formula  space group  case  expt.  functional  volume [Å³ per atom]
BaNiF4  Cmc21  +1.5% uniaxial strain along [100]  unstrained BaNiF4 (Cmc21): volume 14.59 Å³/atom (296 K, diffraction)  PET-OMat-S (machine-learned potential)  15
Gd2Co3Zn9  Cmcm  -  -  PBE+U  16
Ba2HfS4  I4/mmm  +0.75% biaxial strain in the (100) plane  -  PET-MAD-S 1.6 (machine-learned potential)  28
ScGe2GaS5  #156  -  -  LDA  19
cubic GeTe  Fm-3m  -  volume 27.16 Å³/atom (diffraction)  PBE  27
B31 NiSi  -  under biaxial strain of -3% in the (001) plane  unstrained NiSi (Pnma): volume 12.15 Å³/atom (diffraction)  PET-OMat-S (machine-learned potential)  12
IrRu3O8  #65  -  -  PBEsol  10
CaVAsO6  Cm  +0.5% biaxial strain in the (001) plane  -  PBEsol  15
MoCoSi  P-62m  +1.5% uniaxial strain along [11-20]  -  PET-MAD-S 1.6 (machine-learned potential)  12
CSi7  #121  -  -  PET-MAD-S 1.6 (machine-learned potential)  17
MoN  #194  -1.5% strain applied along the [0001] axis  unstrained MoN (P63mc): volume 10.01 Å³/atom (diffraction)  PET-OMAD-S (machine-learned potential)  10
HfZr2TiO8  #121  -  -  PBEsol  11